{"formula": "SnWO5", "sg": "Pmn21, No. 31", "case": "[100] axis strained uniaxially by -1.5%", "xc": "PET-OMat-S (machine-learned potential)", "remark": "doubtful", "E(ε) − E(0) [meV atom⁻¹]": 2.698, "σ_uniaxial (tensile > 0) [GPa]": -3.974}
{"formula": "wurtzite ZnO", "sg": "P63mc", "case": "+3% biaxial strain in the (0001) plane", "xc": "GGA-PBEsol", "mean atomic volume [Å³ per atom]": 12.1, "experimental value": "unstrained ZnO (P63mc): volume = 11.90 Å³/atom (293 K, diffraction)"}
{"formula": "MnPtNi2", "sg": "Pmm2, No. 25", "case": "(010)-plane biaxial strain: -2.4%", "xc": "SevenNet-0 (machine-learned potential)", "mean atomic volume [Å³ per atom]": 12.3}
{"formula": "ScGaAl2O6", "sg": "R3, No. 146", "case": "(10-10)-plane biaxial strain: +1.2%", "xc": "LDA", "calculated E_g^dir [eV]": 4.531}
{"formula": "Hf3SnSe8", "sg": "P-3m1", "xc": "PBE+D3(BJ)", "calculated bandgap energy [eV]": 0.00}
{"formula": "PbZn5S3Se3", "sg": "Cm, No. 8", "xc": "LAK", "calculated E_g^dir [eV]": 2.401}
{"formula": "zinc aluminate spinel", "xc": "HSE06@PBE", "calculated bandgap energy [eV]": 5.68}
{"formula": "CoPt3Si8", "sg": "R-3m, No. 166", "xc": "BLYP", "remark": "doubtful: it includes the strain energy of another functional's geometry", "ΔE_f [eV/atom]": -0.23}